First-principles data

Crystal & Symmetry & System & Theory & Remark & Result & measured \\
\hline
monoclinic Nb2As2P & Cm & on the lattice of Mo2As2P & rMS-RPBEl & - & DOS within ~0.2 eV of E_F 0.589 states/eV per atom & - \\
orthorhombic Nb6Pd3Au & Amm2 & - & HSE06 & doubtful & DOS within ~0.2 eV of E_F 0.579 states/eV per atom & - \\
monoclinic NiIr2Se4 & C2/m & - & PBEsol & - & DOS within ~0.2 eV of E_F 0.710 states/eV per atom & - \\
tetragonal UPSe & P4/nmm & - & HSE06 & - & DOS within ~0.2 eV of E_F 0.287 states/eV per atom; degree of spin polarisation around E_F 59.58 %; largest local magnetic moment (spin contribution) 2.362 μ_B & ordered moment 1.35 μB (for U, 4 K, neutron powder diffraction) \\
tetragonal Ni4PdAl3 & P4/mmm & - & r2SCAN & - & DOS within ~0.2 eV of E_F 0.448 states/eV per atom & - \\
tetragonal Pt2Si & I4/mmm & +3.6% biaxial strain in the (100) plane, other dimensions held & SCAN+rVV10 & - & DOS within ~0.2 eV of E_F 0.247 states/eV per atom; mean magnitude of the group velocity on the Fermi surface 10.74 10⁵ m/s; E(ε) − E(0) 56.96 meV per atom; avg. in-plane stress (+ = tension) 15.58 GPa & - \\
NiAs-type ScTe & - & - & HSE06 & - & DOS within ~0.2 eV of E_F 0.471 states/eV per atom & - \\
monoclinic La2Pd4Pt2Al & C2/m & +3.6% uniaxial strain along [001] & PBEsol & - & DOS within ~0.2 eV of E_F 0.376 states/eV per atom; E(ε) − E(0) 8.256 meV per atom; uniaxial stress (tension positive) 4.004 GPa & - \\
rhombohedral Y2CoPd3 & R-3m & - & PBEsol & - & DOS within ~0.2 eV of E_F 0.851 states/eV per atom; degree of spin polarisation around E_F -43.77 %; modulus of rigidity (Hill average) 50.23 GPa; Young's modulus E in the Hill approximation 133.8 GPa; c11 208.7 GPa; c12 96.85 GPa & - \\
tetragonal SnCdTeSe & P4/mmm & at 3 GPa & HSE06 & - & DOS within ~0.2 eV of E_F 0.129 states/eV per atom & - \\
Ca2PdIr3Ge2P2 & C2 & - & HSE06 & - & DOS within ~0.2 eV of E_F 0.310 states/eV per atom & - \\
CuSbF6 & R-3 & - & rev-vdW-DF2 & - & DOS within ~0.2 eV of E_F 0.444 states/eV per atom; largest local magnetic moment (spin contribution) 0.127 μ_B; energy relative to the P3m1 phase -49.65 meV per atom & - \\
Sc5OsPd4 & P4/mmm & - & PBEsol & - & DOS within ~0.2 eV of E_F 0.520 states/eV per atom; modulus of rigidity (Hill average) 52.71 GPa; Young's modulus E in the Hill approximation 139.8 GPa; c11 206.2 GPa; c12 96.93 GPa; c13 101.9 GPa & - \\
tetragonal Ba2NiPtRu2Ge4 & P-4m2 & +2.25% biaxial strain in the (001) plane & PBEsol & - & DOS within ~0.2 eV of E_F 0.502 states/eV per atom; avg. in-plane stress (+ = tension) 2.312 GPa & - \\
LaPt4ZnGa2 & R-3m & - & vdW-DF2 & - & DOS within ~0.2 eV of E_F 0.393 states/eV per atom & - \\
monoclinic Mo2ReSSe5 & Cm & at 4 GPa & OFR2 & - & DOS within ~0.2 eV of E_F 0.451 states/eV per atom & - \\
tetragonal HfZr4Zn5 & P4/mmm & - & r2SCAN+SOC & - & DOS within ~0.2 eV of E_F 0.249 states/eV per atom & - \\
hexagonal LaHgPb & P6_3mc & - & HSE06 & - & DOS within ~0.2 eV of E_F 0.573 states/eV per atom; modulus of rigidity (Hill average) 19.08 GPa; Young's modulus E in the Hill approximation 50.90 GPa; c11 78.86 GPa; c12 58.03 GPa; c13 31.83 GPa & - \\
hexagonal SrAg2Ga3 & P6/mmm & - & PBEsol+D3(BJ) & - & DOS within ~0.2 eV of E_F 0.262 states/eV per atom & - \\
tetragonal Zr2PdCu & P4/mmm & - & PBEsol & - & DOS within ~0.2 eV of E_F 1.067 states/eV per atom; mean magnitude of the group velocity on the Fermi surface 3.425 10⁵ m/s; modulus of rigidity (Hill average) 27.32 GPa; Young's modulus E in the Hill approximation 77.02 GPa; c11 165.1 GPa; c12 142.1 GPa & - \\
cubic TiCuNiGa & F-43m & - & PBEsol & - & DOS within ~0.2 eV of E_F 0.459 states/eV per atom; mean magnitude of the group velocity on the Fermi surface 3.212 10⁵ m/s; modulus of rigidity (Hill average) 54.16 GPa; Young's modulus E in the Hill approximation 146.8 GPa; c11 194.2 GPa; c12 155.6 GPa & - \\
rhombohedral MgSn2As2 & R-3m & - & OFR2 & - & DOS within ~0.2 eV of E_F 0.252 states/eV per atom & - \\
monoclinic HfZrTiTe6 & Cm & +2% uniaxial strain along [010] & HSE06+D3(BJ) & - & DOS within ~0.2 eV of E_F 0.155 states/eV per atom & - \\
tetragonal Sr2AgPd3Al4 & P-4m2 & - & PBEsol & - & DOS within ~0.2 eV of E_F 0.599 states/eV per atom & - \\